Calculated properties

PBE0 gives orthorhombic Re₂O₇ (P2₁2₁2₁, No. 19) (remark: it relaxed far from the starting structure) an atomic volume of 16.3 Å^3/atom. Measurements on it find a volume of 14.38 Å³/atom (diffraction). r2SCANh predicts that tetragonal Fe₂Ge₃ (P4̄c2, No. 116) has a magnetization M of 0.00 Bohr magnetons per atom. r²SCAN predicts that cubic MgCu₂ (Fd3̄m, No. 227) has an atomic volume of 14.1 Å^3/atom. As measured, MgCu2 (Fd-3m) has a volume of 14.42 Å³/atom (diffraction). LAK gives zircon-type HoVO₄ a c33 of 312 GPa, a c44 of 47.9 GPa and a c66 of 21.0 GPa. In experiments on HoVO4 (I41/amd), the C33 is 310.5 GPa, the C44 is 48.5 GPa and the C66 is 16.1 GPa. MS2 predicts that hexagonal Mn₂Mo₃O₈ (P6₃mc, No. 186) has a magnetization M of 0.00 Bohr magnetons per atom. r2SCAN+D3 predicts that ScAlO3 perovskite (Pnma) has a theoretical E_g^dir of 5.40 eV. vdW-DF-cx predicts that L12 PdAu₃ (Pm3̄m, No. 221) has a formation energy of -0.07 eV atom⁻¹. Experimentally, PdAu3 (alloy, Fm-3m) has a formation enthalpy of -32 kJ/mol, or -0.082 eV/atom (298 K, direct reaction calorimetry). PBE0 predicts that B1 KI has a theoretical E_gap of 5.57 eV. Measurements on it find a band gap of 6.2 eV (B1 (NaCl-type)). r2SCAN+D3 gives RbClO3 (R3m) (remark: the highest of several in any direction) a zone-center LO phonon frequency of 1024 cm-1. LDA predicts that orthorhombic Nd₂Te₃ (Pnma, No. 62) has an a-axis length of 12.098 angstrom, a unit cell dimension b of 4.329 angstrom and a unit-cell edge length c of 11.646 angstrom. Experimentally, it has a = 12.186, b = 4.387, c = 11.869 Å (153 K, diffraction, on the paper's own axes). r²SCAN gives rhombohedral KAl₃(SO₄)₂(OH)₆ (R3̄m, No. 166) a P-wave velocity of 6.93 km s⁻¹, a speed of sound (shear) of 4.33 km s⁻¹ and a Θ_D of 659 K. r2SCAN, with HSE06's ε∞ predicts that tetragonal Sr₂CuO₂Br₂ (I4/mmm, No. 139) has a static dielectric constant κ of 8.2. HSE06 predicts that trigonal Zn₃In₂S₆ (P3m1, No. 156) has a theoretical E_gap of 0.76 eV. In the lab, Zn3In2S6 (P3m1) shows a band gap of 2.74 eV (powder, diffuse reflectance). LDA gives TbB2 (P6/mmm) a formation energy of -0.59 eV atom⁻¹. PBE predicts that cubic IrSn₂ (Fm3̄m, No. 225) has a formation energy of -0.27 eV atom⁻¹. optB86b-vdW gives rhombohedral VCl₃ (R3̄, No. 148) a μ_spin(V) of 1.70 μB. r2SCANh gives chalcopyrite AgInTe₂ an atomic volume of 33.9 Å^3/atom. In the lab, it shows a volume of 33.02 Å³/atom (diffraction). optB88-vdW predicts that orthorhombic CoGa₂O₄ (Imma, No. 74) has a formation energy of -1.69 eV atom⁻¹. RPBE gives orthorhombic CdSb (Pbca, No. 61) an aggregate shear modulus of 16.2 GPa, a polycrystalline elastic modulus E of 41.8 GPa, a ν (polycrystalline) of 0.291, a c11 of 47.4 GPa, a c12 of 25.6 GPa and a c13 of 21.1 GPa. r2SCAN+D4 predicts that alpha′-NaV₂O₅ (remark: in its own antiferromagnetic order) has a magnetization M of 0.00 Bohr magnetons per atom. r2SCAN0 predicts that tetragonal Rb₂Cu₂TiS₄ (P4₂/mcm, No. 132) has a theoretical E_gap of 3.47 eV. In the lab, it shows an optical gap of 2.19 eV (at an unstated temperature, from optical measurements). HSEsol predicts that orthorhombic LaRh (Cmcm, No. 63) has an a-axis length of 3.932 angstrom, a unit cell dimension b of 11.193 angstrom and a unit-cell edge length c of 4.127 angstrom. revPBE+D3 gives hcp Zr a B_0 of 100 GPa. In experiments on it, the bulk modulus is 94.9 GPa (hcp). revTPSS predicts that FeB-type HfSi (Pnma, No. 62) has an a-axis length of 6.828 angstrom, a unit cell dimension b of 3.758 angstrom and a unit-cell edge length c of 5.206 angstrom. Measurements on it find a = 6.889, b = 3.772, c = 5.223 Å (diffraction, on the paper's own axes). HSEsol predicts that spinel CdCr₂O₄ (remark: in its own antiferromagnetic order) has a magnetization M of 0.00 Bohr magnetons per atom. LDA gives D022 NbAl₃ an a-axis length of 3.793 angstrom and a unit-cell edge length c of 8.509 angstrom. Experiment gives NbAl3 (I4/mmm) a = 3.845, c = 8.601 Å (diffraction). HSE06, corrected for spin-orbit coupling gives monoclinic CaTe₂O₅ (P2₁/c, No. 14) a formation energy of -1.61 eV atom⁻¹. revPBE+D3 gives cubic NaBa₄Sb₃O₁₂ (Im3̄m, No. 229) a formation energy of -2.16 eV atom⁻¹. vdW-DF-cx gives AlTi₄N₃ MAX phase (remark: without LO-TO splitting) a maximum zone-center phonon frequency (no LO-TO splitting) of 619 cm-1. As measured, it has a highest zone-centre phonon of 592 cm⁻¹ (300 K, Raman scattering). BLYP gives Mn3Si (Fm-3m) a magnetization M of 0.25 Bohr magnetons per atom. PBEsol gives alpha-CsCl a B_0 of 18 GPa. When CsCl (Pm-3m) is measured, the bulk modulus is 17.4 GPa (shock wave). HSE06+D3 predicts that FeB-type TiSi has an atomic volume of 13.8 Å^3/atom.